First-principles data

When tetragonal GeTe3 (P4/mmm, tetragonal) is calculated with r²SCAN, the calculated density is 6.319 g/cm³, the mean nearest-neighbour distance is 3.100 Å, the length of lattice vector a is 4.384 Å, the c lattice constant is 6.227 Å and the mean distance d_avg of the 6 nearest atoms from the Ge site is 3.104 Å.
When cotunnite-type calcium hydride (Pnma, orthorhombic) is calculated with r²SCAN, the calculated density is 1.968 g/cm³, the mean nearest-neighbour distance is 2.290 Å, the length of lattice vector a is 5.895 Å, the b-axis lattice constant is 3.559 Å, the c lattice constant is 6.772 Å and the minimum distance from Ca to any other atom is 2.241 Å. Measurements on it find a density of 1.9 g/cm³ (distorted PbCl2 type) and a = 5.925, b = 3.581, c = 6.776 Å (diffraction, on the paper's own axes).
When InGaP2 (Pmm2) is calculated with GGA-PBEsol, the calculated density is 5.556 g/cm³, the mean nearest-neighbour distance is 2.644 Å, the length of lattice vector a is 5.151 Å, the b-axis lattice constant is 5.157 Å, the c lattice constant is 2.774 Å and the mean distance d_avg of the 6 nearest atoms from the P site is 2.687 Å.
We ran r²SCAN on monoclinic Sr2Ta3O8 (C2/m, monoclinic) and found that its calculated density is 7.464 g/cm³, its mean nearest-neighbour distance is 2.100 Å, its length of lattice vector a is 12.04 Å, its b-axis lattice constant is 6.362 Å, its c lattice constant is 5.217 Å and its lattice angle β of the conventional cell is 109.6 °.
When trigonal TiVS4 (P-3m1, trigonal) is calculated with rVV10, the calculated density is 3.365 g/cm³, the mean nearest-neighbour distance is 2.413 Å, the length of lattice vector a is 3.363 Å, the c lattice constant is 11.44 Å and the mean distance d_avg of the 6 nearest atoms from the Ti site is 2.427 Å.
We ran GGA-PBEsol on AlC4O2F2 (P-1) and found that its calculated density is 1.955 g/cm³, its mean nearest-neighbour distance is 1.379 Å, its length of lattice vector a is 4.251 Å, its b-axis lattice constant is 6.253 Å, its c lattice constant is 9.808 Å and its mean distance d_avg of the 10 nearest atoms from the Al site is 2.879 Å.
We ran r²SCAN on orthorhombic In3AlN2Sb2 (Pmm2, orthorhombic) and found that its calculated density is 6.056 g/cm³, its mean nearest-neighbour distance is 2.259 Å, its length of lattice vector a is 3.450 Å, its b-axis lattice constant is 8.519 Å, its c lattice constant is 5.998 Å and its mean distance d_avg of the 4 nearest atoms from the Sb site is 2.822 Å.
When CaAlCuS3 (Cmcm) is calculated with r²SCAN, the calculated density is 3.542 g/cm³, the mean nearest-neighbour distance is 2.382 Å, the length of lattice vector a is 3.632 Å, the b-axis lattice constant is 12.22 Å, the c lattice constant is 9.581 Å and the mean distance d_avg of the 6 nearest atoms from the Al site is 2.496 Å.
When cubic InSnBi (P-43m, cubic) is calculated with r²SCAN, the calculated density is 7.672 g/cm³, the mean nearest-neighbour distance is 3.103 Å, the length of lattice vector a is 7.263 Å and the mean distance d_avg of the 8 nearest atoms from the In site is 3.147 Å.
When K3RhClF5 (Cm) is calculated with HSE, the calculated density is 2.587 g/cm³, the mean nearest-neighbour distance is 2.205 Å, the length of lattice vector a is 11.01 Å, the b-axis lattice constant is 6.223 Å, the c lattice constant is 6.703 Å and the lattice angle β of the conventional cell is 101.4 °.
When monoclinic La2YAu3O6 (C2/m, monoclinic) is calculated with GGA-PBEsol, the calculated density is 8.112 g/cm³, the mean nearest-neighbour distance is 2.081 Å, the length of lattice vector a is 16.09 Å, the b-axis lattice constant is 3.740 Å, the c lattice constant is 7.311 Å and the lattice angle β of the conventional cell is 101.4 °.
We ran r²SCAN on Al5PAs3Sb (Imm2) and found that its calculated density is 3.607 g/cm³, its mean nearest-neighbour distance is 2.466 Å, its length of lattice vector a is 4.056 Å, its b-axis lattice constant is 4.057 Å, its c lattice constant is 28.67 Å and its mean distance d_avg of the 4 nearest atoms from the Al site is 2.485 Å.
We ran GGA-PBEsol on tetragonal Rb2ZnSnTe4 (I-42m, tetragonal) and found that its calculated density is 5.285 g/cm³, its mean nearest-neighbour distance is 2.927 Å, its length of lattice vector a is 8.736 Å, its c lattice constant is 7.126 Å and its mean distance d_avg of the 4 nearest atoms from the Zn site is 2.702 Å.
We ran r²SCAN on tetragonal Ba2Ag2Pd2Sb3 (I-4m2, tetragonal) and found that its calculated density is 7.193 g/cm³, its mean nearest-neighbour distance is 2.920 Å, its length of lattice vector a is 4.703 Å, its c lattice constant is 22.30 Å and its mean distance d_avg of the 3 nearest atoms from the Ag site is 2.720 Å.
We ran r²SCAN on orthorhombic Y2Pt3Pd3 (Pmmm, orthorhombic) and found that its calculated density is 13.04 g/cm³, its mean nearest-neighbour distance is 2.884 Å, its length of lattice vector a is 4.061 Å, its b-axis lattice constant is 4.095 Å, its c lattice constant is 8.289 Å and its mean distance d_avg of the 12 nearest atoms from the Y site is 2.899 Å.
We ran r²SCAN on hexagonal V4AuAlGe2 (P-6m2, hexagonal) and found that its calculated density is 8.174 g/cm³, its mean nearest-neighbour distance is 2.673 Å, its length of lattice vector a is 2.782 Å, its c lattice constant is 17.37 Å and its mean distance d_avg of the 6 nearest atoms from the Ge site is 2.655 Å.